DFT results

CsRb5Cl2Br4 (C2/m, monoclinic) was studied in DFT (LDA), where its hole effective mass m_h* harmonically averaged over directions equals 1.676 mₑ.

Within DFT-PBEsol, MnNi5 (Cmmm, orthorhombic) is found to have a DOS near E_F (about ±0.2 eV) of 1.168 states/eV per atom, a spin polarization P close to the Fermi level of -19.24 %, a Hill shear modulus of 105.8 GPa, an isotropic Young's modulus in the Voigt–Reuss–Hill (VRH) scheme of 271.5 GPa, a largest local spin magnetic moment μ_spin of 3.047 μ_B and a Poisson's ratio (Voigt–Reuss–Hill average) of 0.284.

NiAs-type IrSn (pressure: 6 GPa) was studied in DFT-HSE06 (remark: without LO-TO splitting), where its ω_max(Γ) equals 189 cm⁻¹.

Within DFT-HSE06, scandium dioxide (C2/m, monoclinic) is found to have a shortest center-to-vertex distance in the O coordination polyhedron of 1.424 Å and a distance from O to its farthest first-shell neighbor of 2.124 Å.

Al2B4AsP5 (Cm) was studied in DFT-r2SCAN, where its hole effective mass m_h* harmonically averaged over directions equals 0.350 mₑ and its AlB2As3–AlB2P3 mixing energy (P3m1 endmembers as reference) equals -0.468 meV atom⁻¹.

SrHfF6 (R-3m, rhombohedral) was studied in r2SCAN0, where its calculated min. direct gap equals 10.21 eV.

Within HISS, Cd3ZnSeTe3 (R3m) (remark: without LO-TO splitting) is found to have an ω_max(Γ) of 218 cm⁻¹.

Within vdW-DF-C09, IrRhZnSi (F-43m, cubic) is found to have a volume of 13.1 Å^3/atom.

Within r2SCAN+D3(BJ)-ATM, La3P2 (C2/m, monoclinic) is found to have a volume of 31.9 Å^3/atom.

LaNi (Cmcm, orthorhombic) was studied in r2SCAN+rVV10, where its volume equals 22.2 Å^3/atom.

Sr2TeBr2 (R-3m, rhombohedral) was studied in DFT (LDA), where its enthalpy of formation equals -2.14 eV atom⁻¹.

3R-TaS2 (R3m) (+2% biaxial strain in the (0001) plane) was studied in r2SCAN+rVV10, where its volume equals 20.3 Å^3/atom. When unstrained TaS2 (Fmm2) is measured, the volume is 35.06 Å³/atom (diffraction).